1. TaWTiRu (space group F-43m): DFT-PBEsol energy of formation -0.13 eV per atom
2. AuPd (space group I41/amd): DFT-PBEsol resistivity at 300 K 3.8 μΩ cm [measured: AuPd (alloy, Fm-3m): resistivity = 23.53 μΩ cm (293 K, recommended value from a critical evaluation of measurements)]
3. ZrTiCo2Cu2In2 (space group P-4m2), +1.6% biaxial strain in (110), no Poisson relaxation: DFT-r2SCAN density of states within about 0.2 eV of the Fermi level 0.898 states/eV per atom, energy relative to the unstrained cell 7.541 meV/atom, mean in-plane stress, positive in tension 4.810 GPa
4. NiAs-type AlP (space group P63/mmc), under 2 GPa: DFT-HSE06 lowest optical phonon at the zone centre (negative if imaginary) 193.2 cm⁻¹
5. YScCO (space group P63mc), constrained to the YAlCO lattice: DFT-PBEsol static permittivity 17.2
6. La4Y2SnSiC2 (space group I4/mmm): PET-MAD-S 1.6 (machine-learned potential) elastic Debye temperature 313.8 K
7. KLaS2 (space group R-3m): DD-RSH-CAM+SOC calculated smallest direct gap 4.500 eV
8. GeSn2Se6 (space group C2/m): HISS calculated band gap 1.07 eV
9. KRbLaYTe4 (space group P2/m), -1.6% biaxial strain in the (001) plane: SOGGA volume 36.0 Å³ per atom
10. Tl2Ga2S3Te (space group P3m1): DFT (LDA) volume 25.5 Å³ per atom
11. CuAgGeS2Te (space group P1): PBE0-1/3+SOC calculated band gap 2.43 eV
12. α-SnSe, +1.6% [100] uniaxial strain, lateral dimensions fixed: rVV10 (remark: without LO-TO splitting) top optical phonon 171 cm⁻¹
13. pyrite-type GeN2 (space group Pa-3): AM05 volume 8.7 Å³ per atom
14. Nb2Ga (space group I4/mmm): r²SCAN+SOC energy of formation -0.24 eV per atom
15. Ca2RuZn6 (space group P-3m1): DFT (LDA) calculated band gap 0.00 eV
16. rock-salt TiN: PET-OMAD-S (machine-learned potential) (remark: without LO-TO splitting) top optical phonon 533 cm⁻¹
17. Fr3OI (space group P63/mmc): PET-MAD-S 1.6+D3(BJ) (machine-learned potential) volume 42.7 Å³ per atom
18. ScGaAl2N4 (space group P3m1), under uniaxial strain of -1.5% in the [0001] direction: DFT-r2SCAN calculated smallest direct gap 3.579 eV
19. Zr2V2CN3 (space group Pm): DFT-r2SCAN energy of formation -1.33 eV per atom
20. EuIrCuZn (space group R3m): DFT-r2SCAN volume 19.9 Å³ per atom
21. Li2Na2ZrS3Se (space group P1): DFT-HSE06 calculated smallest direct gap 3.383 eV
22. TaPd2 (space group Immm), under biaxial strain of +2.4% in the (001) plane: DFT-r2SCAN lattice constant a 2.943 Å, lattice constant b 3.933 Å, lattice constant c 8.283 Å, density 13.64 g/cm³, mean distance to the nearest neighbour 2.757 Å, shortest distance from Ta to its first shell of neighbours 2.765 Å [measured: TaPd2 (Immm): a = 2.896, b = 3.79, c = 8.397 Å (diffraction, on the paper's own axes)]
23. In4P2AsSb (space group P3m1), under biaxial strain of -1% in the (0001) plane: GFN1-xTB (tight binding) (remark: without LO-TO splitting) top optical phonon 340 cm⁻¹
24. BaSe3 (space group P4/mbm): DFT-HSE06 calculated smallest direct gap 1.735 eV [measured: BaSe3 (P-421m): smallest direct gap = 1.7 eV (powder, optical absorption edge)]
25. HgCu4 (space group I4/m), +2% uniaxial strain along [110]: DFT-PBEsol density of states within about 0.2 eV of the Fermi level 0.287 states/eV per atom, energy relative to the unstrained cell 1.147 meV/atom, uniaxial stress, positive in tension 1.439 GPa
26. TaRh2Al (space group P4/mmm): optB88-vdW density of states within about 0.4 eV of the Fermi level 0.534 states/eV per atom
27. PbHg3S4 (space group I-42m): DFT-PBEsol lowest optical phonon at the zone centre (negative if imaginary) 19.50 cm⁻¹, mean electronic relative permittivity 8.780, long-wavelength refractive index (mean over directions) 2.963
28. MgGeP2O8 (space group C2/m), under uniaxial strain of -2% in the [001] direction: SevenNet-0+D3(BJ) (machine-learned potential) volume 10.4 Å³ per atom
29. TiCrNiAl (space group F-43m), under uniaxial strain of -2.4% in the [001] direction: DFT-PBEsol volume 12.7 Å³ per atom
30. Ca3Al2Te6 (space group R3): DFT-PBEsol hole mass (harmonic mean over directions) 1.028 m_e, shear modulus (Hill average) 6.24 GPa, Young's modulus (Hill average) 16.85 GPa, elastic constant C11 30.22 GPa, elastic constant C12 23.12 GPa
31. CdGa (space group P-6m2): WC density of states within about 0.2 eV of the Fermi level 0.421 states/eV per atom, Drude plasma energy (mean over directions) 10.20 eV, Drude plasma energy (in the basal plane) 10.62 eV, Drude plasma energy (along c) 9.299 eV, resistivity times mean free path, ρλ (mean over directions) 7.352 10⁻¹⁶ Ω m², resistivity times mean free path, ρλ (in the basal plane) 6.695 10⁻¹⁶ Ω m²
32. Mg2Pd3Sb (space group P-3m1): DFT (LDA) energy of formation -0.66 eV per atom